AuBGeO₄ (No. 82)
functional: AM05
calculated band gap: 0.50 eV

HgAlSBr (No. 156)
functional: DD-RSH-CAM
calculated band gap: 2.45 eV

V₃Mo intermetallic (No. 71)
functional: HISS
calculated band gap: 0.00 eV

Ti₂Rh₄SiGe (No. 65), +1.5% equibiaxial strain in (001), other strain components zero
functional: HISS
calculated band gap: 0.00 eV

Ti4Al3 (I4/mmm), on the lattice of V4Al3
functional: HSE
calculated band gap: 0.00 eV

Al3In3P4As2 (P3m1)
functional: HSEsol
calculated band gap: 1.49 eV

lead phosphide (PbP) (No. 160)
functional: v2-sregTM
calculated band gap: 0.00 eV

NiTi (P21/m), +2% uniaxial strain along [100]
functional: HSE
calculated band gap: 0.00 eV
measured: unstrained NiTi (martensite, P21/m): band gap = 0 eV (metallic, no gap)

potassium copper oxide (KCuO) (No. 139), +3% equibiaxial strain in (001)
functional: WC
calculated band gap: 1.08 eV

beryllium magnesium sulfide (BeMg₃S₄) (No. 121)
functional: evGW0@r2SCAN
calculated band gap: 5.38 eV

vanadium tungsten nitride (VWN₂) (No. 189)
functional: HSE
calculated band gap: 0.00 eV

LaSCl (No. 62)
functional: DD-r2SCANH
calculated band gap: 3.23 eV

TiPtSi (F-43m), +3% biaxial strain in the (110) plane
functional: DD-RSH-CAM
calculated band gap: 1.17 eV

indium gallium arsenide (In₂GaAs₃) (No. 156), in the In₂GaP₃ lattice
functional: TASK
calculated band gap: 0.97 eV

Sc₂ZnIn intermetallic (No. 225)
functional: AM05
calculated band gap: 0.00 eV

gallium aluminum selenide (GaAlSe₃) (No. 9)
functional: WC
calculated band gap: 1.27 eV

SrLa2SnO6 (R-3), -3% uniaxial strain along [11-20]
functional: HSE
calculated band gap: 5.40 eV

Ca2Zn3O5 (R-3m)
functional: vdW-DF2
calculated band gap: 2.30 eV

rock-salt CaTe, -2.4% equibiaxial strain in (001)
functional: PBEsol0
calculated band gap: 2.71 eV
measured: unstrained CaTe (Fm-3m): optical gap = 4.1 eV

AgSc₂AsSe₂ (No. 119), in the AgGa₂AsSe₂ lattice
functional: GGA-PBEsol
calculated band gap: 0.55 eV

Mg2AgHg3 (R-3m)
functional: HSE
calculated band gap: 0.00 eV

LaBiGa2O6 (Imm2), on the lattice of LaBiAl2O6
functional: RS-DDH+SOC
calculated band gap: 3.78 eV

Pb4Zn2Se5Te (P-3m1), on the lattice of Pb4Cd2Se5Te
functional: r²SCAN
remark: doubtful: the gap is so narrow that the bands may be crossed or inverted
calculated band gap: 0.10 eV

InAl₂ intermetallic (No. 166)
functional: GGA-PBEsol
calculated band gap: 0.00 eV